Computed values

At the LDA level, HfRuI6 (space group P-31m) (remark: without LO-TO splitting) shows a top zone-centre optical mode of 216 cm-1.
At the PBEsol level, trigonal Nb5Mo4 (space group P-3m1, #164) shows a lowest ω_opt(Γ) (< 0 if imaginary) of 128.5 cm-1.
According to HSE12, tetragonal FeBiO4 (space group I4_1/a, #88) (at 6 GPa) (remark: doubtful: the result may owe much to the strain of another method's geometry) has a magnetization M of 0.51 μB per atom.
At the PBEsol level, tetragonal NaClF (space group I4/mmm, #139) (+1.6% biaxial strain in the (110) plane, other dimensions held) shows a direction-averaged hole mass mh (harmonic mean) of 1.791 mₑ, a strain energy per atom of 1.281 meV/atom and a ⟨σ∥⟩ (tension positive) of 1.043 GPa.
According to mTASK, tetragonal La2MnAlO6 (space group P4/mmm, #123) has a near-Fermi-level density of states (DOS, window half-width ≈ 0.2 eV) of 0.148 states/eV per atom, a spin polarization P close to the Fermi level of 100 % and a highest spin magnetic moment among all atomic sites of 3.879 Bohr magnetons.
At the HSE06 level, orthorhombic Sr3SiO (space group Imma, #74) (-0.5% biaxial strain in the (100) plane) shows a calculated bandgap of 0.61 eV. In the lab, Sr3SiO (Pnma) shows an optical gap of 0.84 eV (from a Tauc plot for a direct gap, at room temperature, by diffuse reflectance, on a pressed powder).
According to PBEsol+DMFT, hexagonal Zr2NiSbP (space group P6_3/mmc, #194) (on the lattice of Zr2NiAsP) has a largest lasting magnetic moment of any d shell in the paramagnetic regime of 0.019 Bohr magnetons, a max. d-shell μ_inst of 0.972 Bohr magnetons and an effective mass enhancement of 1.029.
At the PBEsol level, MgMn2O8 (space group P-3m1) (remark: doubtful: it includes the strain energy of another functional's geometry) shows a formation energy of -1.46 eV/atom.
According to MVS, trigonal La2SiBr2 (space group P-3m1, #164) has a direction-averaged hole mass mh (harmonic mean) of 1.059 mₑ.
According to PBEsol, monoclinic ordered CsCuCdSe1.5S0.5 (space group Cm, #8) (+0.75% uniaxial strain along [100]) has a volume of 28.0 Å³/atom.
According to PBEsol, hexagonal TaZr2C2 (space group P6_3/mmc, #194) has a volume of 14.5 Å³/atom.
At the EAM (force field) level, tetragonal ordered W1.5Mo1.5Ni (space group P4mm, #99) shows a lowest ω_opt(Γ) (< 0 if imaginary) of 84.41 cm-1.